First-principles data

compound & space group & case & method & remark & one-shot GW band gap [eV] & measured \\
\hline
1T-hafnium disulfide & P$\bar{3}$m1 & - & G0W0@r2SCAN & - & 2.22 & band gap 1.96 eV \\
AgC$_{6}$O$_{2}$N$_{2}$H$_{5}$S & P2$_{1}$/c & - & G0W0@r2SCAN & - & 4.55 & - \\
Ba$_{2}$GeP$_{2}$ & P2$_{1}$/c & - & G0W0@r2SCAN & - & 1.08 & - \\
ZnAlSbTe & R3m & - & G0W0@r2SCAN & - & 2.28 & - \\
LiBC (lithium borocarbide) & P6$_{3}$/mmc & - & G0W0@r2SCAN & - & 1.68 & - \\
Cd2Ta2O7 & Fd-3m & against: water & G0W0@r2SCAN & - & 3.84 & band gap 3.35 eV \\
KSbCl$_{4}$ & P2/c & - & G0W0@r2SCAN & - & 5.27 & - \\
BaCd(SeO$_{3}$)$_{2}$ & Pnma & - & G0W0@r2SCAN & - & 5.73 & - \\
β-tin selenide & - & - & G0W0@r2SCAN & - & 0.69 & SnSe (orthorhombic Pnma layered): band gap 0.83 eV (295 K, near-infrared absorption spectroscopy) \\
Zn$_{2}$Sn$_{2}$As$_{3}$P & C2 & - & G0W0@r2SCAN & - & 0.96 & - \\
NaCaBr$_{3}$ & R$\bar{3}$ & atoms: as cut & G0W0@r2SCAN & - & 7.44 & - \\
InSbS & C2/m & - & G0W0@r2SCAN & - & 1.49 & - \\
MgGa$_{2}$SiN$_{4}$ & Pmn2$_{1}$ & - & G0W0@r2SCAN & - & 4.92 & - \\
LiAgSiF6 & P-31c & - & G0W0@r2SCAN & - & 7.70 & - \\
TlErTe$_{2}$ & R$\bar{3}$m & - & G0W0@r2SCAN & 4f levels left out & 1.45 & - \\
MgAl2O4 spinel & Fd-3m & - & G0W0@r2SCAN & - & 8.80 & - \\